Simulation summary

Calculations on Cd$_2$ZnS$_2$Se (P3m1) with GGA-PBE yield an elastic constant C33 of 98.59 GPa and an elastic constant C44 of 16.95 GPa.
Calculations on Ga$_2$ScAlO$_6$ (P4/mmm) with SevenNet-0 (machine-learned potential) yield a formation energy of -1.50 eV per atom.
Calculations on cubic SrSnO3 (Pm-3m) (+1% uniaxial strain along [111]) with GGA-PBEsol yield a volume of 13.5 Å³ per atom. In experiments on unstrained SrSnO3 (Pnma), the volume is 13.07 Å³/atom (diffraction).
Calculations on RuCoPtCu (P4mm) with WC (remark: doubtful) yield a net magnetic moment of 0.14 μB per atom.
Calculations on Ru$_3$Ir (Pmm2) with PET-OMat-S (machine-learned potential) yield a volume of 13.9 Å³ per atom.
Calculations on ordered Ga$_{1.5}$Al$_{0.5}$O$_3$ (Cm) (shear strain of +0.75% between the [100] and [010] directions) with GGA-PBEsol yield a mean electron effective mass of 0.27 electron masses.
With HSE06@PBE, we obtain for PbHfO$_2$S (Pmm2) (at a pressure of 4 GPa) a computed smallest direct gap of 1.911 eV.
Calculations on HfTaN$_2$ (P$\bar{6}$m2) (uniaxial [0001] strain of +0.5%) with PET-OMAD-S (machine-learned potential) (remark: without LO-TO splitting) yield a highest zone-center phonon frequency of 643 cm⁻¹.
Calculations on Pb$_2$LaNbO$_6$ (Fm$\bar{3}$m) with GGA-PBE yield a formation energy of -2.06 eV per atom.
Calculations on AgAuCuSn (P3m1) with GGA-PBEsol yield a density of states within about 0.2 eV of the Fermi level of 0.344 states/eV per atom.
With WC, we obtain for Re4S3Te5 (P3m1, no. 156) a density of states within about 0.4 eV of the Fermi level of 0.835 states/eV per atom.
Calculations on Ag3PO3 (R3c) with MACE-MPA-0 (machine-learned potential) yield a bulk modulus of 72 GPa.
Calculations on AsNbO$_4$ (Cmmm) with GGA-PBE yield a mean electron effective mass of 0.23 electron masses.
Calculations on beta-NaFeO2-type MgSiN$_2$ (uniaxial [100] strain of +2%) with MS2 yield a mean electron effective mass of 0.34 electron masses.
With GGA-PBEsol, we obtain for Hf2TiN3 (C2/m) (-3% uniaxial strain along [001], other dimensions held) a mean distance to the nearest neighbour of 2.155 Å, a shortest distance from Ti to its first shell of neighbours of 2.124 Å and a longest distance from Ti to its first shell of neighbours of 2.274 Å.
Calculations on β-Si$_3$N$_4$ (at a pressure of 16 GPa) with GGA-PBEsol yield a volume of 9.9 Å³ per atom. In experiments on Si3N4 (P63/m) at ambient pressure, the volume is 10.39 Å³/atom (150 K, diffraction).
With Stillinger-Weber (force field), we obtain for CdZn$_4$SSe$_4$ (Imm2) (shear strain of +3.6% between the [001] and [100] directions) an energy relative to the unstrained cell of 3.342 meV/atom and a shear stress of 1.311 GPa.
Calculations on a nanosheet of Bi$_3$SbS$_6$ with PBE+D3(BJ) (remark: doubtful) yield an electron affinity of 5.16 eV.
With PBE+D4, we obtain for hexagonal MgB$_2$ a computed band gap of 0.00 eV. As measured, it has a band gap of 0 eV (a metal, no gap).
Calculations on Ba$_3$TaTi$_2$O$_9$ (P4/mmm) ((001) biaxial strain, ε = +2%) with r²SCAN yield a strain normal to the (001) plane of -1.356 %.
With WC, we obtain for NbIr$_3$ (Pm$\bar{3}$m) a density of states within about 0.2 eV of the Fermi level of 0.403 states/eV per atom and a mean Fermi velocity of 5.922 10⁵ m/s.
Calculations on HfSe2 (Pa-3) with PBE+D3(BJ) yield an elastic Debye temperature of 238.7 K.
With DFT-LDA, we obtain for TiGa (P4/nmm) (remark: without LO-TO splitting) a highest zone-center phonon frequency of 240 cm⁻¹.
With r²SCAN, we obtain for Y2GeSiO7 (Cm) (+1% biaxial strain in the (010) plane) a computed band gap of 4.92 eV.
Calculations on Au2CuSn3 (C2/m) (+1% biaxial strain in the (001) plane) with GGA-PBE yield a longest distance from Au to its first shell of neighbours of 2.958 Å and a strain normal to the (001) plane of -1.048 %.
Calculations on Sr$_4$ZrTi$_3$O$_{12}$ (Pmmm) ((010) in-plane biaxial strain of +1%, no out-of-plane cell relaxation) with r²SCAN yield a mean electron effective mass of 0.68 electron masses.
Calculations on In2SeS (R3m) (+0.75% uniaxial strain along [0001]) with DFT-LDA yield a volume of 26.3 Å³ per atom.
Calculations on NiCu2Al (F-43m) (at 3 GPa) with GGA-PBE yield a density of states within about 0.2 eV of the Fermi level of 0.393 states/eV per atom and a mean Fermi velocity of 8.177 10⁵ m/s.
With WC, we obtain for Hf$_2$ZrTiO$_8$ (I$\bar{4}$2m) a formation energy of -3.53 eV per atom.
With r²SCAN, we obtain for rock-salt CaS (Fm$\bar{3}$m) (at a pressure of 6 GPa) a lattice constant a of 5.549 Å, a density of 2.804 g/cm³, a mean distance to the nearest neighbour of 2.775 Å, a shortest distance from Ca to its first shell of neighbours of 2.775 Å, a longest distance from Ca to its first shell of neighbours of 2.775 Å and a change in volume of -7.918 %. When CaS (Fm-3m) at ambient pressure is measured, a = 5.697 Å. When CaS (cubic, Fm-3m) at ambient pressure is measured, the density is 2.59 g/cm³ (298 K).
With GGA-PBE, we obtain for CdZn3Te4 (R3m) a formation energy of -0.45 eV per atom.
With GGA-PBEsol, we obtain for Sr$_2$LaNbO$_6$ (Pmm2) ((001) biaxial strain, ε = +3%) a volume of 17.3 Å³ per atom.